Simulation summary

crystal & symmetry & case & observed & functional & remark & ionization energy [eV] \\
\hline
monoclinic Mg$_4$S$_5$Zn & C2/m & (100) surface plane, 10.6 Å thick layer & - & vdW-DF-cx & - & 4.81 \\
rhombohedral MoSeTe & R3m & 2D slab, 1-layer slab & - & optB88-vdW & doubtful & 5.00 \\
CdZn4S4Te & R3m & (010) surface, 4.0 Å film & - & DFT (PBE) & - & 5.90 \\
hexagonal BCLi & P6$_3$/mmc & (11$\bar{2}$0) surface plane, 6.9 Å thick layer & - & DFT-LDA & - & 4.74 \\
rhombohedral BiNaS$_2$ & R$\bar{3}$m & (11$\bar{2}$0) surface plane, 16.3 Å thick layer & - & DFT (PBE) & - & 4.90 \\
monoclinic AlAs$_6$Ga$_5$ & Cm & (010) surface plane, 12.2 Å thick layer & - & DFT (PBE) & - & 5.00 \\
orthorhombic CLi & Immm & (100) surface plane, 9.1 Å thick layer & - & DFT-LDA & - & 6.19 \\
orthorhombic S$_4$SnTi & Imma & (110) surface plane, 5.0 Å thick layer & - & HSE06 hybrid DFT & - & 6.55 \\
tungstenite (S$_2$W) & P6$_3$/mmc & 2D slab, 2-layer & S2W (R3m): ionisation energy 5.74 eV (film, 1 layer) & rev-vdW-DF2 & - & 5.57 \\
monoclinic O$_4$TiW & P2$_1$/c & (001) surface plane, 9.9 Å thick layer & - & PBEsol+U & - & 4.96 \\
HfTiO4 & I-4m2 & (100) surface, 7.8 Å film & - & r2SCAN meta-GGA & - & 7.13 \\
α-SeSn & Pnma & 2D slab, 1-layer slab & SeSn (orthorhombic (GeS-type, Pnma)): ionisation energy 4.92 eV ((100) face, XPS secondary cut-off) & HSE06@PBE & - & 4.60 \\
YNbO4 & P2/c & (001) surface, 10.5 Å film & - & DFT (PBE) & - & 7.18 \\
trigonal Cd$_2$MgSeTe$_2$ & P3m1 & (11$\bar{2}$0) surface plane, 6.8 Å thick layer & - & DFT (PBE) & - & 5.54 \\
Zn3SSe2 & P63mc & (10-10) surface, 6.9 Å film & - & RPBE+U & - & 5.83 \\
orthorhombic CGe$_3$Si$_2$ & Imm2 & (100) surface plane, 3.6 Å thick layer & - & DFT (PBEsol) & - & 4.56 \\
Cs2SeBr6 & Fm-3m & (111) surface, 18.5 Å film & - & SCAN & - & 6.45 \\
tetragonal As$_3$In$_5$Sb$_2$ & I$\bar{4}$m2 & (100) surface plane, 8.9 Å thick layer & - & DFT (PBEsol) & - & 4.63 \\
CsI & - & (110) surface slab, thickness ≈ 11 Å, Rb substituted for the outermost Cs & - & DFT (PBE) & - & 5.29 \\
SeTeW & - & neutral vacancy on the Te sublattice in a sheet, supercell of 36 atoms & - & DFT (PBEsol) & doubtful & 5.34 \\
monoclinic GeP$_2$Si & Cm & 2D slab, 2-layer & - & DFT-LDA & - & 5.22 \\
Ge3SSeTe & Cm & (010) slab, 6.0 Å thick film & - & DFT (PBE) & - & 5.02 \\
trigonal CdTe$_2$Zn & P3m1 & (11$\bar{2}$0) surface plane, 9.0 Å thick layer & - & PBE+D3(BJ) & - & 5.34 \\
trigonal Cd$_3$SeTe$_2$ & P3m1 & (11$\bar{2}$0) surface plane, 4.5 Å thick layer & - & PW91 & - & 5.41 \\